- VWP2 in Pmc2_1, No. 26: optB88-vdW density of states N(E) averaged over approximately EF ± 0.2 eV 0.596 states/eV per atom
- TaMn4Ru in F-43m, No. 216, under biaxial strain of +1% in the (111) plane: HSE06 calculated band gap 0.00 eV
- hexagonal MnPtGa: PBEsol (remark: without LO-TO splitting) highest phonon wavenumber at q = 0 (without LO–TO splitting) 255 cm^-1
- Sr2IrZn in Amm2, No. 38: PET-MAD-S 1.6 (machine-learned potential) atomic volume 27.9 Å³ per atom
- Ba2TeO in P4/mmm, No. 123: HSE06 (remark: doubtful: it includes the strain energy of another functional's geometry) ΔH_mix relative to BaO (Fm-3m) and BaTe (Fm-3m) 553.5 meV per atom
- CuPbSb in P213: MACE-MPA-0 (machine-learned potential) VRH Poisson's ratio 0.436, longitudinal acoustic velocity (polycrystalline average) 2.637 km s⁻¹, transverse sound velocity vt of the polycrystalline aggregate 0.889 km s⁻¹, Debye temperature ΘD from the average sound velocity 103.5 K
- VTa in P4/nmm, No. 129, lattice parameters set to VW values: r2SCAN basal-plane ρλ 4.260 10⁻¹⁶ Ω m², bulk resistivity × MFP, c direction 4.335 10⁻¹⁶ Ω m²
- ZnSn in P-6m2, No. 187: PBEsol+D3(BJ) density of states N(E) averaged over approximately EF ± 0.2 eV 0.397 states/eV per atom, avg. Fermi velocity vF 14.26 10⁵ m/s
- VNO in P21/c: PET-OMAD-S (machine-learned potential) bulk modulus K 247 GPa
- V4Au3 in P6/mmm: PET-OMat-S (machine-learned potential) C44 66.29 GPa, ω_max(Γ) of the simulation cell 299.6 cm^-1, VRH Poisson's ratio 0.308, longitudinal acoustic velocity (polycrystalline average) 4.484 km s⁻¹, transverse sound velocity vt of the polycrystalline aggregate 2.362 km s⁻¹, Debye temperature ΘD from the average sound velocity 309.9 K
- PbMg2CdTeSSe2 in P1: r2SCAN formation energy per atom -0.96 eV atom⁻¹
- SrMgZnGa2 in I-4m2, No. 119, under 1 GPa: vdW-DF3-opt1 atomic volume 20.9 Å³ per atom
- Pd9AgAu2 in P-3m1: HSE06 atomic volume 15.5 Å³ per atom
- ZnMoO4 in I41/a: r2SCAN (remark: without LO-TO splitting) highest phonon wavenumber at q = 0 (without LO–TO splitting) 871 cm^-1 [lab value: ZnMoO4 (P2/c): highest zone-centre phonon 878 cm⁻¹ (powder, FT-Raman)]
- RuB in Immm, No. 71: LDA (remark: doubtful: it includes the strain energy of another functional's geometry) formation energy per atom -0.31 eV atom⁻¹
- Ni2Cd3 in P-3m1, No. 164, lattice parameters set to Pd2Cd3 values: HSE06 lowest Γ-point phonon frequency excluding acoustic modes (imaginary reported as negative) 73.55 cm^-1
- Hf2O in P-3m1, No. 164: HSE06 density of states N(E) averaged over approximately EF ± 0.2 eV 0.186 states/eV per atom, avg. Fermi velocity vF 7.894 10⁵ m/s
- TiHfAu in P-3m1, No. 164: PET-OMAD-S (machine-learned potential) formation energy per atom -0.22 eV atom⁻¹
- Hg2At3Br in Cm: rVV10 calculated band gap 0.80 eV
- NaMoTl2F6 in Fm-3m, No. 225, under biaxial strain of +1% in the (111) plane: EV93 maximum spin magnetic moment on a single atom 2.608 μ_B
- ScCu4In in F-43m, No. 216, +0.8% [001] uniaxial strain: PBEsol (remark: without LO-TO splitting) highest phonon wavenumber at q = 0 (without LO–TO splitting) 313 cm^-1
- InAl4Sb5 in I-4m2: LDA formation energy per atom -0.12 eV atom⁻¹
- CaPb3Ga4O10 in P1, No. 1: r2SCAN formation energy per atom -1.84 eV atom⁻¹
- K5H4F in Immm, No. 71: PET-MAD-S 1.6+D3(BJ) (machine-learned potential) polycrystalline shear modulus in the Voigt-Reuss-Hill approximation 14.00 GPa, Young's modulus (Voigt–Reuss–Hill average) 33.49 GPa, VRH Poisson's ratio 0.196, longitudinal acoustic velocity (polycrystalline average) 4.608 km s⁻¹, transverse sound velocity vt of the polycrystalline aggregate 2.833 km s⁻¹, Debye temperature ΘD from the average sound velocity 338.4 K
- BaThF6 in Fm-3m, No. 225: optB86b-vdW calculated smallest valence-to-conduction band gap at the same k-point 6.369 eV
- K3Ag2AuF6 in C2/m, No. 12: HISS+SOC calculated smallest valence-to-conduction band gap at the same k-point 4.751 eV, polycrystalline shear modulus in the Voigt-Reuss-Hill approximation 4.82 GPa, Young's modulus (Voigt–Reuss–Hill average) 13.40 GPa, VRH Poisson's ratio 0.388, longitudinal acoustic velocity (polycrystalline average) 2.579 km s⁻¹, transverse sound velocity vt of the polycrystalline aggregate 1.101 km s⁻¹
- Ag2Hf2NbPO10 in C2, No. 5: TM atomic volume 13.6 Å³ per atom
- YInOSe2 in P4/nmm, No. 129: MACE-MPA-0 (machine-learned potential) lowest Γ-point phonon frequency excluding acoustic modes (imaginary reported as negative) 27.34 cm^-1
- In2GaAl3N6 in P3m1, No. 156: SOGGA conduction-band effective mass 0.17 m₀
- GeSi8C in R3m, No. 160: PBEsol Debye temperature ΘD from the average sound velocity 563.5 K
- BiVO4 in C2, No. 5: PBEsol+U atomic volume 15.0 Å³ per atom [lab value: BiVO4 (Pbcn): volume 13.44 Å³/atom (diffraction)]
- chalcopyrite BeSiN2, under biaxial strain of +2% in the (110) plane: r2SCAN calculated band gap 4.20 eV